DFT results

LDA run on rock-salt sodium fluoride [Fm-3m] finished: volume = 12 Å³ per atom; vs experiment: volume = 12.49 Å³/atom (341 K, diffraction)